formula & space group & case & functional & remark & result & measured \\
\hline
ScIn₄GaN₆ & Cm, monoclinic & oxygen substituting for nitrogen (site 5 of 6), site fraction 1/18 & r²SCAN & - & cell parameter a 12.75 Å; b lattice parameter 3.489 Å; cell length c 8.241 Å; avg. dopant–NN distance (4 neighbors) 2.185 Å; relative change in volume per atom 0.864 % & - \\
Ca4Co3NiO4 & Fmmm & - & HSE06 & doubtful: it includes the strain energy of another functional's geometry & formation energy -1.36 eV/atom & - \\
β-MoSi2 & P6222 & Te substituting for Si, 1 in 18 & rev-vdW-DF2 & doubtful: it includes the strain energy of another functional's geometry & substitution energy 4.10 eV & - \\
Ti4N2PSb & P-6m2 & neutral Ti-on-Sb antisite, 32-atom cell & r²SCAN & - & near-Fermi-level density of states (DOS, window half-width ≈ 0.4 eV) 0.538 states/eV per atom & - \\
MgZn₅S₃Se₃ & Cm, monoclinic & aluminum substituting for zinc (site 4 of 5), site fraction 1/15 & r²SCAN-L & - & calculated largest eigenvalue gap in the neighborhood of the Fermi level 2.158 eV; calculated occupied-unoccupied gap 0.000 eV & - \\
BaNb₂O₆ & Pbam, orthorhombic & - & SevenNet-0 (machine-learned potential) & - & mean atomic volume 14.6 A^3/atom & BaNb2O6 (P21/c): volume = 13.86 Å³/atom (diffraction) \\
YPSe & Cm & C substituting for P (site 1 of 2), 1 in 10 & r²SCAN & - & cell parameter a 5.579 Å; b lattice parameter 17.26 Å; cell length c 3.871 Å; avg. dopant–NN distance (2 neighbors) 1.705 Å; relative change in volume per atom 2.687 % & - \\
Y₆TaNbO₁₄ & C2, monoclinic & - & RS-DDH & - & calculated band gap E_g 5.11 eV & - \\
BSe & R-3m, rhombohedral & sheet, 1-layer & HSE06+D3(BJ) & - & electron affinity 2.41 eV & - \\
ZrAuGa & - & (110) film, about 13 Å thick, with In for the outermost Ga & r²SCAN & - & near-Fermi-level density of states (DOS, window half-width ≈ 0.2 eV) 0.602 states/eV per atom & - \\
Sn₂SSe₃ & Cm, monoclinic & sheet, 2L & rVV10 & - & cleavage energy E_cl 0.39 J m-2 & - \\
Sr₄Pd₂Au & R-3m, rhombohedral & - & MS-PBEl & - & near-Fermi-level density of states (DOS, window half-width ≈ 0.4 eV) 0.550 states/eV per atom & - \\
Sr₆AlGaO₂ & Fm-3m, cubic & - & BLYP & - & incompressibility 37 GPa & - \\
GeAs₅ & C2/m, monoclinic & - & PET-OMat-S (machine-learned potential) & doubtful: the cell and its end members may not have kept one structure & alloy formation energy referenced to the R-3m phases of germanium and arsenic -18.31 meV per atom & - \\
TiWSi₄ & C2/m, monoclinic & - & WC & - & near-Fermi-level density of states (DOS, window half-width ≈ 0.4 eV) 0.436 states/eV per atom & - \\
TaNbCN & P3m1, trigonal & neutral vacancy on the tantalum sublattice (next to 3 C and 3 N), 48 atoms per supercell & r²SCAN+SOC & - & near-Fermi-level density of states (DOS, window half-width ≈ 0.4 eV) 0.345 states/eV per atom & - \\
HgZnSeTe & R3m, rhombohedral & neutral zinc on the mercury site (next to 3 Se and 1 Te), supercell size: 32 atoms, reference: pure elements & r²SCAN-L & doubtful: it includes the strain energy of another functional's geometry & defect formation enthalpy ΔH_f -1.07 eV & - \\
PbClBr & Pnma, orthorhombic & (010) surface, 9.1 Å thick film & PET-OMAD-S (machine-learned potential) & doubtful: the cell, or its vacuum, may be too small for this result & surface formation energy 0.12 J m-2 & - \\
CuGaTeS & Cc, monoclinic & - & WC & doubtful: it includes the strain energy of another functional's geometry & formation energy referenced to the I-42d phases of CuGaTe₂ and CuGaS₂ 29.12 meV per atom & - \\
TaNb2W8 & C2/m & (001) surface, 6.9 Å film & r²SCAN+SOC & - & calculated band gap E_g 0.00 eV & - \\
HfNbMnCo & F-43m & (110) surface, 4.3 Å film & r²SCAN & - & surface formation energy 2.07 J m-2 & - \\
PtPd3Ni4 & I4/mmm & - & AM05 & - & magnetic moment 0.53 μB per atom & - \\
ZnTiO₃ & Cmc2₁, orthorhombic & - & rigid-ion Morse (force field) & doubtful: it relaxed to a cell whose proportions differ from the given one's by over 8% & mean atomic volume 10.3 A^3/atom & - \\
Sr2AlNbO6 & Fm-3m & Se substituting for Al, 1 in 4 & r²SCAN & - & substitution energy 10.62 eV & - \\
InCrO₂ & R-3m, rhombohedral & magnesium substituting for chromium, site fraction 1/7 & r²SCAN+rVV10 & doubtful: the moment doesn't fit the electron count, so bands are partly filled on this k-mesh & calculated occupied-unoccupied gap 0.000 eV & - \\
Ga₅As₄Sb & I-4, tetragonal & neutral arsenic self-interstitial, supercell size: 40 atoms, reference: pure elements & MACE-MPA-0 (machine-learned potential) & - & defect formation enthalpy ΔH_f 2.45 eV & - \\
GaAs & - & antimony substituting for gallium, site fraction 1/16 & r²SCAN & - & cell parameter a 5.725 Å; avg. dopant–NN distance (4 neighbors) 2.753 Å; relative change in volume per atom 3.125 % & - \\
InGa4Sb5 & Imm2 & (100) surface, 8.8 Å film & PBEsol & - & electron affinity 4.01 eV & - \\
TiIrGe & Pnma, orthorhombic & (010) surface, 7.9 Å thick film & HSE06 & - & electron affinity 4.33 eV & - \\
AuAgCuIn & P3m1, trigonal & (11-20) surface, 4.5 Å thick film & PBEsol & - & surface formation energy 0.93 J m-2 & - \\
Si₂GeSn & P1, triclinic & - & PBEsol & - & cell parameter a 4.072 Å; b lattice parameter 6.681 Å; cell length c 7.614 Å & - \\
Hf₂TiS₅Se & - & neutral selenium on the sulfur site (site 2 of 5) in a sheet, 27 atoms per supercell & PBEsol & - & calculated largest eigenvalue gap in the neighborhood of the Fermi level 0.330 eV; calculated occupied-unoccupied gap 0.330 eV & - \\